Calculated properties

DFT-r2SCAN run on niobium nickel arsenide (Nb6NiAs2) (space group #189) finished: plasma frequency ω_p = 2.80 eV, root-mean-square Fermi velocity = 2.49 ×10⁵ m/s, electrical resistivity times electron MFP = 17.1 ×10⁻¹⁶ Ω m², minimum plasma frequency = 2.66 eV, largest intraband plasma frequency = 3.06 eV, ρλ along the most favorable axis = 13.7 ×10⁻¹⁶ Ω m²
DFT-r2SCAN run on Mg3Pt2Hg (space group P4/mmm) finished: plasma frequency ω_p = 7.18 eV, root-mean-square Fermi velocity = 11.4 ×10⁵ m/s, electrical resistivity times electron MFP = 11.5 ×10⁻¹⁶ Ω m², minimum plasma frequency = 6.70 eV, largest intraband plasma frequency = 8.06 eV, ρλ along the most favorable axis = 9.84 ×10⁻¹⁶ Ω m²
r2SCAN+rVV10 run on K3Ag2PdCl9 (space group P-3m1) finished: plasma frequency ω_p = 1.40 eV, root-mean-square Fermi velocity = 3.27 ×10⁵ m/s, electrical resistivity times electron MFP = 85.8 ×10⁻¹⁶ Ω m², minimum plasma frequency = 1.38 eV, largest intraband plasma frequency = 1.44 eV, ρλ along the most favorable axis = 80.5 ×10⁻¹⁶ Ω m²
DFT-r2SCAN run on NpIr2B2C (space group I4/mmm) finished: plasma frequency ω_p = 4.35 eV, root-mean-square Fermi velocity = 4.98 ×10⁵ m/s, electrical resistivity times electron MFP = 13.9 ×10⁻¹⁶ Ω m², minimum plasma frequency = 3.90 eV, largest intraband plasma frequency = 4.56 eV, ρλ along the most favorable axis = 13.2 ×10⁻¹⁶ Ω m²
r2SCAN+rVV10 run on calcium copper silicide (Ca2CuSi) (space group #160) finished: plasma frequency ω_p = 3.51 eV, root-mean-square Fermi velocity = 4.15 ×10⁵ m/s, electrical resistivity times electron MFP = 19.5 ×10⁻¹⁶ Ω m², minimum plasma frequency = 2.09 eV, largest intraband plasma frequency = 4.04 eV, ρλ along the most favorable axis = 15.9 ×10⁻¹⁶ Ω m²
DFT-r2SCAN run on TiPd9Al2 (space group P4/mmm) finished: plasma frequency ω_p = 3.44 eV, root-mean-square Fermi velocity = 3.31 ×10⁵ m/s, electrical resistivity times electron MFP = 16.0 ×10⁻¹⁶ Ω m², minimum plasma frequency = 2.69 eV, largest intraband plasma frequency = 3.77 eV, ρλ along the most favorable axis = 14.4 ×10⁻¹⁶ Ω m²
DFT-r2SCAN run on Y3Mg2RhPt2Zn (space group #38) finished: plasma frequency ω_p = 3.09 eV, root-mean-square Fermi velocity = 3.79 ×10⁵ m/s, electrical resistivity times electron MFP = 20.9 ×10⁻¹⁶ Ω m², minimum plasma frequency = 2.65 eV, largest intraband plasma frequency = 3.83 eV, ρλ along the most favorable axis = 13.0 ×10⁻¹⁶ Ω m²
DFT-r2SCAN run on vanadium gold silicide (V12AuSi3) (space group #47) finished: plasma frequency ω_p = 1.81 eV, root-mean-square Fermi velocity = 1.17 ×10⁵ m/s, electrical resistivity times electron MFP = 20.0 ×10⁻¹⁶ Ω m², minimum plasma frequency = 1.79 eV, largest intraband plasma frequency = 1.84 eV, ρλ along the most favorable axis = 18.5 ×10⁻¹⁶ Ω m²
DFT-r2SCAN run on Ca3Sn4 intermetallic (space group #71) finished: plasma frequency ω_p = 3.46 eV, root-mean-square Fermi velocity = 6.06 ×10⁵ m/s, electrical resistivity times electron MFP = 25.6 ×10⁻¹⁶ Ω m², minimum plasma frequency = 3.03 eV, largest intraband plasma frequency = 3.97 eV, ρλ along the most favorable axis = 19.4 ×10⁻¹⁶ Ω m²
DFT-r2SCAN run on LaAlSi (space group I41md) finished: plasma frequency ω_p = 1.43 eV, root-mean-square Fermi velocity = 4.31 ×10⁵ m/s, electrical resistivity times electron MFP = 113 ×10⁻¹⁶ Ω m², minimum plasma frequency = 1.32 eV, largest intraband plasma frequency = 1.48 eV, ρλ along the most favorable axis = 106 ×10⁻¹⁶ Ω m² [expt.: plasma energy = 1.49 eV (single crystal, 295 K, infrared reflectivity)]
DFT-r2SCAN run on MgPtCuZn intermetallic (space group #216) finished: plasma frequency ω_p = 8.19 eV, root-mean-square Fermi velocity = 11.1 ×10⁵ m/s, electrical resistivity times electron MFP = 8.26 ×10⁻¹⁶ Ω m²
DFT-r2SCAN run on Li11GeAs5 (space group Cm) finished: plasma frequency ω_p = 0.37 eV, root-mean-square Fermi velocity = 2.24 ×10⁵ m/s, electrical resistivity times electron MFP = 897 ×10⁻¹⁶ Ω m², minimum plasma frequency = 0.16 eV, largest intraband plasma frequency = 0.58 eV, ρλ along the most favorable axis = 396 ×10⁻¹⁶ Ω m²
DFT-r2SCAN run on Hf2ZrMn intermetallic (space group #123) finished: plasma frequency ω_p = 3.43 eV, root-mean-square Fermi velocity = 3.07 ×10⁵ m/s, electrical resistivity times electron MFP = 13.9 ×10⁻¹⁶ Ω m², minimum plasma frequency = 2.17 eV, largest intraband plasma frequency = 3.91 eV, ρλ along the most favorable axis = 10.7 ×10⁻¹⁶ Ω m²
DFT-r2SCAN run on CrCu4Sn intermetallic (space group #216) finished: plasma frequency ω_p = 3.43 eV, root-mean-square Fermi velocity = 4.49 ×10⁵ m/s, electrical resistivity times electron MFP = 20.4 ×10⁻¹⁶ Ω m², degree of spin polarization of the current = 70 %
DFT-r2SCAN run on hafnium titanium cobalt telluride (Hf3Ti3CoTe2) (space group #189) finished: plasma frequency ω_p = 3.03 eV, root-mean-square Fermi velocity = 3.26 ×10⁵ m/s, electrical resistivity times electron MFP = 17.6 ×10⁻¹⁶ Ω m², minimum plasma frequency = 1.34 eV, largest intraband plasma frequency = 4.89 eV, ρλ along the most favorable axis = 6.78 ×10⁻¹⁶ Ω m²
DFT-r2SCAN run on Sc2MoRu3 intermetallic (space group #65) finished: plasma frequency ω_p = 4.37 eV, root-mean-square Fermi velocity = 5.60 ×10⁵ m/s, electrical resistivity times electron MFP = 15.3 ×10⁻¹⁶ Ω m², minimum plasma frequency = 3.20 eV, largest intraband plasma frequency = 5.10 eV, ρλ along the most favorable axis = 11.1 ×10⁻¹⁶ Ω m²
r2SCAN+rVV10 run on AgSbTe2 (space group #166) finished: plasma frequency ω_p = 2.78 eV, root-mean-square Fermi velocity = 5.63 ×10⁵ m/s, electrical resistivity times electron MFP = 38.1 ×10⁻¹⁶ Ω m², minimum plasma frequency = 2.78 eV, largest intraband plasma frequency = 2.79 eV, ρλ along the most favorable axis = 38.0 ×10⁻¹⁶ Ω m²
DFT-r2SCAN run on platinum tin antimonide (Pt3Sn2Sb) (space group #63) finished: plasma frequency ω_p = 5.58 eV, root-mean-square Fermi velocity = 7.56 ×10⁵ m/s, electrical resistivity times electron MFP = 13.2 ×10⁻¹⁶ Ω m², minimum plasma frequency = 5.11 eV, largest intraband plasma frequency = 5.86 eV, ρλ along the most favorable axis = 11.9 ×10⁻¹⁶ Ω m²
DFT-r2SCAN run on La8Ge5Bi (space group #82) finished: plasma frequency ω_p = 1.31 eV, root-mean-square Fermi velocity = 1.79 ×10⁵ m/s, electrical resistivity times electron MFP = 57.4 ×10⁻¹⁶ Ω m², minimum plasma frequency = 0.90 eV, largest intraband plasma frequency = 1.89 eV, ρλ along the most favorable axis = 30.4 ×10⁻¹⁶ Ω m²
DFT-r2SCAN run on Sc5Ag2 intermetallic (space group #72) finished: plasma frequency ω_p = 1.32 eV, root-mean-square Fermi velocity = 1.44 ×10⁵ m/s, electrical resistivity times electron MFP = 45.6 ×10⁻¹⁶ Ω m², minimum plasma frequency = 1.27 eV, largest intraband plasma frequency = 1.38 eV, ρλ along the most favorable axis = 41.3 ×10⁻¹⁶ Ω m²
DFT-r2SCAN run on LaIr2Ge2 (space group I4/mmm) finished: plasma frequency ω_p = 4.08 eV, root-mean-square Fermi velocity = 6.30 ×10⁵ m/s, electrical resistivity times electron MFP = 19.1 ×10⁻¹⁶ Ω m², minimum plasma frequency = 3.10 eV, largest intraband plasma frequency = 5.53 eV, ρλ along the most favorable axis = 10.9 ×10⁻¹⁶ Ω m²
DFT-r2SCAN run on molybdenum nickel germanide (MoNi12Ge3) (space group #123) finished: plasma frequency ω_p = 2.37 eV, root-mean-square Fermi velocity = 2.03 ×10⁵ m/s, electrical resistivity times electron MFP = 19.4 ×10⁻¹⁶ Ω m², minimum plasma frequency = 1.43 eV, largest intraband plasma frequency = 2.72 eV, ρλ along the most favorable axis = 14.7 ×10⁻¹⁶ Ω m²
DFT-r2SCAN run on Sr3Al2SbO9 (space group P-3m1) finished: plasma frequency ω_p = 1.47 eV, root-mean-square Fermi velocity = 2.10 ×10⁵ m/s, electrical resistivity times electron MFP = 48.5 ×10⁻¹⁶ Ω m², minimum plasma frequency = 0.39 eV, largest intraband plasma frequency = 1.78 eV, ρλ along the most favorable axis = 33.1 ×10⁻¹⁶ Ω m²
DFT-r2SCAN run on Ta2CrRh intermetallic (space group #123) finished: plasma frequency ω_p = 4.77 eV, root-mean-square Fermi velocity = 4.25 ×10⁵ m/s, electrical resistivity times electron MFP = 9.67 ×10⁻¹⁶ Ω m², minimum plasma frequency = 4.20 eV, largest intraband plasma frequency = 5.03 eV, ρλ along the most favorable axis = 8.58 ×10⁻¹⁶ Ω m²